Calculated properties

cubic perovskite CaCsF3, strained +2.25% in shear between [110] and [001] / SevenNet-0 (machine-learned potential) / strain-induced change in total energy 0.703 meV/atom / σ_shear 0.521 GPa
Al2GaInS6 [R3, No. 146] / MACE-MPA-0 (machine-learned potential) / average volume per atom 19.2 Å3/atom
ordered Mg0.25Zn0.75O [Cm, No. 8] / GGA-PBE / ΔHf -1.75 eV/atom
ReTe2 [R3m] / RPBE (remark: doubtful: it includes the strain energy of another functional's geometry) / ΔHf 0.20 eV/atom
ordered TiSi0.5Ge0.5 [P2_1/m, No. 11] / GGA-PBEsol / a 5.022 Å / b 3.633 Å / lattice parameter c 13.42 Å / crystal density 5.420 g cm⁻³ / mean NN distance 2.500 Å / interaxial angle β in the conventional cell 100.4 degrees
InGaPSb [Pm], +0.75% biaxial strain in the (001) plane / GGA-PBE / longest Ga bond length in the first coordination shell 2.713 Å / out-of-plane strain ε⊥ for the (001) orientation -0.515 %
ordered ZnS0.75Te0.25 [Cm, No. 8], -1% biaxial strain parallel to (001) / GGA-PBEsol (remark: doubtful) / hole effective mass mh* harmonically averaged over directions 0.324 m₀
L11 PtCo / GGA-PBEsol / ΔHf -0.02 eV/atom; vs experiment: PtCo (P4/mmm): formation enthalpy = -25 kJ/mol (thermochemical compilation)